Simulation summary

Compound; Symmetry; System; Method; Remark; Result; measured
Mg3Be3Zn2S8; C2/m, No. 12; at 8 gigapascals; GLLB-SC; -; calculated minimum direct energy gap 2.515 eV; -
Sn2Ge3SSe4; Cm, No. 8; +1% biaxial strain in (001), no Poisson relaxation; DFT-LDA; -; calculated minimum direct energy gap 0.206 eV; -
Ga2AlAs3; Imm2; -; MACE-MPA-0 (machine-learned potential); -; cell volume per atom 23.5 Å3/atom; -
zinc-blende AlP; F-43m; +1.6% biaxial strain in the (110) plane, other dimensions held; GW (G0W0@LDA); -; calculated VBM–CBM gap 2.35 eV; unstrained AlP (zincblende, F-43m): band gap 2.43 eV (300 K, indirect)
GeO2 (germanium dioxide); I41/amd, No. 141; -; PBE+D3(BJ); -; cell volume per atom 10.7 Å3/atom; GeO2 (P42/mnm): volume 9.26 Å³/atom (diffraction)
SnWO5; Pm; +3.6% shear strain between [100] and [010]; DFT-LDA; doubtful: the cells may differ in a second way, such as a distortion that only some of them made, so their differences needn't come from the stated change; calculated VBM–CBM gap 0.56 eV; -
L10 NiFe; P4/mmm, No. 123; -; DFT (PBEsol); -; "electronic DOS in a window of about ±0.2 eV centered on the Fermi energy 0.627 states/eV per atom; avg. Fermi velocity vF 4.506 10⁵ m/s; spin polarisation in the vicinity of the Fermi level -30.43 %; maximum site-projected spin moment 2.523 Bohr magnetons"; Fe0.5Ni0.5 (alloy, Fm-3m): ordered moment 2.6 μB (for Fe, neutron diffraction and magnetometry)
Sn2Ge5Si; Pm, No. 6; +4.5% axial strain in the [100] direction; DFT (PBEsol); -; cell volume per atom 25.8 Å3/atom; -
LuCuPF; R3m, No. 160; -; PET-MAD-S 1.6 (machine-learned potential); -; "Voigt–Reuss–Hill shear modulus 54.31 GPa; Young's modulus (Voigt–Reuss–Hill average) 139.2 GPa; single-crystal elastic constant C11 216.1 GPa; single-crystal elastic constant C12 90.96 GPa; single-crystal elastic constant C13 52.33 GPa; single-crystal elastic constant C33 156.3 GPa"; -
WSSe; -; freestanding sheet, biaxial strain ε∥ = +0.75%; MS2; -; "strain energy Es 1.672 meV per atom; average in-plane stress (tensile positive) 1.246 N/m"; -
In2GeSiO7; Cm, No. 8; -2% equibiaxial strain in (010); HSE06@PBE; -; calculated minimum direct energy gap 4.440 eV; -
Ag5CdSn2; Pmm2, No. 25; -; DFT (PBEsol); -; B0 90 GPa; -
Pd2Au; Cmcm, No. 63; at 4 gigapascals; optB88-vdW; -; electronic DOS in a window of about ±0.2 eV centered on the Fermi energy 1.220 states/eV per atom; -
wurtzite ZnS; P63mc; -; r2SCAN meta-GGA; -; cell volume per atom 19.6 Å3/atom; volume 19.81 Å³/atom (diffraction)
GeS2 (germanium disulfide); -; freestanding sheet, biaxial strain ε∥ = +1.6%; HSE06 hybrid DFT; -; calculated minimum direct energy gap 2.668 eV; -
Ge5C3; P-43m, No. 215; at the lattice parameters of Si5C3; PET-OMat-S (machine-learned potential); -; "Voigt–Reuss–Hill shear modulus 98.94 GPa; Young's modulus (Voigt–Reuss–Hill average) 259.3 GPa; single-crystal elastic constant C11 323.0 GPa; single-crystal elastic constant C12 180.7 GPa; single-crystal elastic constant C44 123.4 GPa"; -